Computed values

DFT-r2SCAN run on cubic La6Mg23Sb (Fm-3m) finished: shear modulus = 23 GPa, Young's modulus = 58 GPa
DFT-r2SCAN run on L12 Fe3Ga finished: shear modulus = 60 GPa, Young's modulus = 161 GPa
DFT-r2SCAN run on tetragonal NaTi2SbO6 (P4mm) finished: shear modulus = 38 GPa, Young's modulus = 95 GPa
DFT-r2SCAN run on Fe3GaSi2 (P4/mmm) finished: shear modulus = 145 GPa, Young's modulus = 365 GPa
DFT-r2SCAN run on triclinic CuNbO3F (P-1) finished: shear modulus = 45 GPa, Young's modulus = 116 GPa
DFT-r2SCAN run on Mg6Pt5Zn (P2/m) finished: shear modulus = 50 GPa, Young's modulus = 132 GPa
DFT-PBEsol run on rock salt ZrN (Fm-3m) finished: shear modulus = 159 GPa, Young's modulus = 400 GPa [observed: shear modulus 153 GPa (rock salt, average shear modulus), Young's modulus 510 GPa (fcc)]
DFT-r2SCAN run on trigonal MnFe2Co3 (P-3m1) finished: shear modulus = 127 GPa, Young's modulus = 316 GPa
DFT-r2SCAN run on triclinic In18TiMo2O36 (P1) finished: shear modulus = 56 GPa, Young's modulus = 149 GPa
DFT-r2SCAN run on triclinic Ni2Ir13 (P-1) finished: shear modulus = 204 GPa, Young's modulus = 513 GPa
r2SCAN+U+rVV10 run on Cu5Cr2O10 (P-1) finished: shear modulus = 36 GPa, Young's modulus = 93 GPa
DFT-r2SCAN run on tetragonal Cu24RhTi3Mo4Se32 (I-42m) finished: shear modulus = 19 GPa, Young's modulus = 48 GPa
DFT-r2SCAN run on rhombohedral Ba24Sr7PbO32 (R3m) finished: shear modulus = 32 GPa, Young's modulus = 83 GPa
DFT-r2SCAN run on trigonal Mo2C (P-31m) finished: shear modulus = 154 GPa, Young's modulus = 398 GPa [observed: Mo2C (Pbcn): shear modulus 139 GPa (ultrasonic pulse-echo); Mo2C (phase not stated): Young's modulus 533 GPa (ceramic, 298 K)]
r2SCAN+rVV10 run on tetragonal CrO(PO4) (P4/n) finished: shear modulus = 47 GPa, Young's modulus = 110 GPa
r2SCAN+rVV10 run on hexagonal Gd5Sb3 (P63/mcm) finished: shear modulus = 35 GPa, Young's modulus = 90 GPa
DFT-r2SCAN run on cubic Ba16Zn8OsW7O48 (Fm-3m) finished: shear modulus = 62 GPa, Young's modulus = 162 GPa
r2SCAN+rVV10 run on tetragonal Zr2As3Se (P4mm) finished: shear modulus = 65 GPa, Young's modulus = 165 GPa
DFT-r2SCAN run on cubic Ta3SiN4 (Pm-3m) finished: shear modulus = 91 GPa, Young's modulus = 247 GPa
DFT-r2SCAN run on Cr23C6-type Fe23B6 finished: shear modulus = 91 GPa, Young's modulus = 235 GPa
r2SCAN+rVV10 run on Tm6WO12 (R-3) finished: shear modulus = 81 GPa, Young's modulus = 211 GPa
DFT-r2SCAN run on tetragonal ZrVSi (P4/nmm) finished: shear modulus = 78 GPa, Young's modulus = 201 GPa
r2SCAN+rVV10 run on triclinic AgC6N5H4 (P-1) finished: shear modulus = 8 GPa, Young's modulus = 22 GPa
DFT-r2SCAN run on CaLaN4 (P4/mmm) finished: shear modulus = 37 GPa, Young's modulus = 100 GPa
r2SCAN+rVV10 run on rhombohedral Ba3Co10O17 (R-3m) finished: shear modulus = 53 GPa, Young's modulus = 139 GPa
DFT-r2SCAN run on cubic Ca3Pt2Al (Fd-3m) finished: shear modulus = 34 GPa, Young's modulus = 87 GPa
DFT-r2SCAN run on tetragonal Ni2B (I4/mcm) finished: shear modulus = 114 GPa, Young's modulus = 300 GPa
DFT-PBEsol run on tetragonal Sc6Co5 (I4/mmm) finished: shear modulus = 42 GPa, Young's modulus = 112 GPa
r2SCAN+rVV10 run on rhombohedral ScSn6Te8 (R-3) finished: shear modulus = 7 GPa, Young's modulus = 18 GPa
DFT-r2SCAN run on Zr5Pb3As (P63/mcm) finished: shear modulus = 66 GPa, Young's modulus = 166 GPa
r2SCAN+U run on monoclinic AlWO4 (C2/m) finished: shear modulus = 153 GPa, Young's modulus = 385 GPa
r2SCAN+D4 run on monoclinic Bi3AsTe6 (Cm) finished: shear modulus = 16 GPa, Young's modulus = 41 GPa